Calculated properties

Compound, Symmetry, expt., Method, Average volume per atom [Å3/atom]
perovskite KMgH3, -, volume = 13.04 Å³/atom (diffraction), r²SCAN, 12.7
MgIn2SiN4, "Pc, monoclinic", -, r²SCAN, 12.9